Mn2CuGe [No. 123] by MACE-MPA-0 (machine-learned potential) => elastic constant C44 97.63 GPa, Poisson's ratio (Hill average) 0.286, longitudinal speed of sound in a polycrystal 5.196 km/s, transverse speed of sound in a polycrystal 2.846 km/s, elastic Debye temperature 402.3 K
ZrCu5Sb [No. 123] by r2SCAN meta-GGA => formation energy 0.16 eV per atom
Cd3Zn4Se7 [No. 160] by PET-OMat-S (machine-learned potential) => lowest optical phonon at the zone centre (negative if imaginary) 22.38 cm⁻¹, mean lattice thermal conductivity at 300 K 4.540 W/(m K), lattice thermal conductivity across the c axis at 300 K 4.691 W/(m K), lattice thermal conductivity along the c axis at 300 K 4.239 W/(m K), mean lattice thermal conductivity at 300 K with a single isotope of each element 4.647 W/(m K)
Mn3Co4Sn [I4/mmm] by r2SCAN meta-GGA => density 8.751 g/cm³, mean distance to the nearest neighbour 2.491 Å, lattice constant a 4.096 Å, lattice constant c 11.75 Å, mean distance from the Sn site to its 8 nearest neighbours 2.576 Å
TaSb2 [No. 71] by r2SCAN meta-GGA => density of states within about 0.2 eV of the Fermi level 0.759 states/eV per atom
BaRu2GeAs [No. 107] by DFT (PBEsol) => lowest optical phonon at the zone centre (negative if imaginary) 98.88 cm⁻¹, resistivity from phonons at 300 K (in the basal plane) 29.77 μΩ cm, resistivity from phonons at 300 K (along c) 14.31 μΩ cm, electron-phonon coupling constant λ 0.237, electrons' mean free path at 300 K 9.689 nm
Al3GaS6 [P1] by r²SCAN+D3(BJ)-ATM => mean electronic relative permittivity 4.727, long-wavelength refractive index (mean over directions) 2.174
MgAg2SiSe4 [Pmn21] by r2SCAN meta-GGA => lowest optical phonon at the zone centre (negative if imaginary) 26.30 cm⁻¹, mean electronic relative permittivity 6.055, long-wavelength refractive index (mean over directions) 2.461
ordered Cd0.5Mg0.5S0.25Se0.75 [No. 156] by HSE06 hybrid DFT => lattice constant a 4.244 Å, lattice constant c 13.73 Å, density 4.206 g/cm³, mean distance to the nearest neighbour 2.560 Å
Sn2AsS [No. 166] by HSE06 hybrid DFT => theoretical band gap 0.00 eV
body-centered tetragonal In by vdW-DF-C09 => volume 26.4 Å³ per atom; vs expt.: volume 26.14 Å³/atom (diffraction)
V5Ru [No. 65], -0.75% (100) biaxial strain by PET-OMAD-S (machine-learned potential) (remark: without LO-TO splitting) => highest zone-center phonon 309 cm⁻¹
Nb4Au3 [P6/mmm] by MACE-MPA-0 (machine-learned potential) => volume 18.1 Å³ per atom
In6BiSbTe4 [No. 12] by WC => density of states within about 0.4 eV of the Fermi level 0.355 states/eV per atom
AgCuIn2Te4 [I-4], at 3 GPa by OFR2 => volume 29.6 Å³ per atom
rhombohedral Se [R-3], at 6 GPa by rVV10 => lowest optical phonon at the zone centre (negative if imaginary) 98.33 cm⁻¹
rocksalt CaTe [No. 225], -2.4% (001) biaxial strain by PBEsol0 => theoretical smallest direct gap 4.029 eV
LaNi2Si [R-3m] by DFT (PBEsol) (remark: without LO-TO splitting) => highest zone-center phonon 377 cm⁻¹
ordered AlSb0.6As0.4 [No. 8], +1.5% (001) biaxial strain by SevenNet-0 (machine-learned potential) => volume 27.6 Å³ per atom
MgCu4Tl [No. 216] by r2SCAN meta-GGA => lowest optical phonon at the zone centre (negative if imaginary) 92.79 cm⁻¹
ordered In0.6Al0.4P0.4As0.6 [No. 160] by B3LYP => lowest optical phonon at the zone centre (negative if imaginary) 40.01 cm⁻¹
PdPt2Al3 [No. 123] by HSE06 hybrid DFT => volume 14.3 Å³ per atom
ZrAuIn [No. 186] by PET-OMAD-S (machine-learned potential) => bulk modulus 102 GPa
AlGa2N3 [No. 44] by DFT-LDA => formation energy -1.09 eV per atom
RbMgSbCl6 [P312] by AM05 => volume 32.4 Å³ per atom
Ac4N2Se3 [No. 12] by DFT (PBEsol) (remark: doubtful) => mean electronic relative permittivity 7.509, long-wavelength refractive index (mean over directions) 2.740
PtS [P42/mmc], +1.5% shear strain between [110] and [001] by BEEF-vdW => energy relative to the unstrained cell 0.364 meV/atom, shear stress 0.396 GPa
Ti6PtPd [No. 200] by PET-OMAD-S (machine-learned potential) (remark: without LO-TO splitting) => highest zone-center phonon 293 cm⁻¹
CaLa2O4 [Fd-3m] by r²SCAN+D3(BJ) (remark: without LO-TO splitting) => highest zone-center phonon 493 cm⁻¹
SrNb2Au2 [I4/mmm] by DFT-LDA => theoretical band gap 0.00 eV
ordered Cd0.4Zn0.6S0.8Se0.2 [No. 119] by DFT (PBEsol) => formation energy -0.71 eV per atom
AuIn [No. 129] by PET-OMAD-S (machine-learned potential) => volume 20.5 Å³ per atom